With CHGNet 0.3.0 (machine-learned potential), we obtain for scheelite calcium tungstate (6 GPa) a V/N of 12.5 Å³/atom. When CaWO4 (I41/a) at ambient pressure is measured, the volume is 13.03 Å³/atom (diffraction). Calculations on Ga4NP3 (space group R3m) with GFN1-xTB (tight binding) yield a V/N of 20.3 Å³/atom. With r²SCAN, we obtain for SrHgF3 (space group R3c) a V/N of 18.8 Å³/atom. With LDA, we obtain for BePbSSe (space group P3m1) a V/N of 23.1 Å³/atom. With PBE, we obtain for A15 Mo3Pt (-1% equibiaxial strain in (111)) a V/N of 15.6 Å³/atom. Measurements on unstrained Mo3Pt (Pm-3n) find a volume of 15.50 Å³/atom (diffraction). With PBEsol, we obtain for K2Te3 (potassium tritelluride) (space group Pnma) a V/N of 36.1 Å³/atom. Experiment gives it a volume of 38.32 Å³/atom (diffraction). Calculations on ZrTaSi2 (space group Pmmm) with PET-OMat-S (machine-learned potential) yield a V/N of 16.9 Å³/atom. With LDA, we obtain for Al2AsBi (space group P3m1) a V/N of 26.3 Å³/atom. Calculations on Mg3Ir (space group P63/mmc) (+4.5% equibiaxial strain in (0001)) with PET-OMat-S (machine-learned potential) yield a V/N of 20.1 Å³/atom. As measured, unstrained Mg3Ir (P63/mmc) has a volume of 18.43 Å³/atom (diffraction). With LDA, we obtain for 2H-SnS2 (space group P-3m1) a V/N of 21.6 Å³/atom. Calculations on ordered Ge0.5Si2.5N4 (space group R-3m) (+1.5% equibiaxial strain in (0001)) with PBEsol yield a V/N of 8.8 Å³/atom. With MACE-MPA-0 (machine-learned potential), we obtain for NiAu2CdZn4 (space group R-3m) a V/N of 15.6 Å³/atom. With RPBE, we obtain for ordered Mg0.5Zn0.5Se (space group R3m) a V/N of 27.0 Å³/atom. Calculations on cubic strontium hafnate with PBEsol yield a V/N of 13.7 Å³/atom. With PW91, we obtain for Ba2SrO3 (space group P-3m1) (3 GPa) a V/N of 19.6 Å³/atom. With PBE+D3(BJ), we obtain for In3GaSe3S (space group P3m1) (-1% biaxial strain in the (0001) plane) a V/N of 27.1 Å³/atom. With MACE-MPA-0 (machine-learned potential), we obtain for GaSe (gallium selenide) (space group I4/mcm) (under uniaxial strain of +2.4% in the [110] direction) a V/N of 24.7 Å³/atom. Measurements on unstrained GaSe (P63/mmc) find a volume of 24.13 Å³/atom (diffraction). Calculations on Cu2HgSnSe4 (space group I-4) (+1% biaxial strain in the (001) plane) with PBE yield a V/N of 25.8 Å³/atom. Experiment gives unstrained Cu2HgSnSe4 (I-42m) a volume of 24.25 Å³/atom (diffraction). Calculations on orthorhombic zinc chloride with PET-OMAD-S (machine-learned potential) yield a V/N of 25.6 Å³/atom. Experiment gives ZnCl2 (P21/c) a volume of 25.33 Å³/atom (diffraction). Calculations on Pb3C2Ge (space group Pm) with PET-OMat-S (machine-learned potential) yield a V/N of 23.5 Å³/atom. With PET-MAD-S 1.6+D3(BJ) (machine-learned potential), we obtain for ordered Sn0.5Ge0.5S0.5Se1.5 (space group Pm) a V/N of 23.6 Å³/atom. With PET-OMat-S (machine-learned potential), we obtain for AgPb3 (space group I4/mmm) a V/N of 28.4 Å³/atom. With optB88-vdW, we obtain for Sb2Te3 (space group R-3m) a V/N of 34.4 Å³/atom. In experiments on it, the volume is 31.24 Å³/atom (diffraction). Calculations on MnHgSSe (space group P3m1) (0.5 GPa) with PET-OMat-S (machine-learned potential) yield a V/N of 26.1 Å³/atom.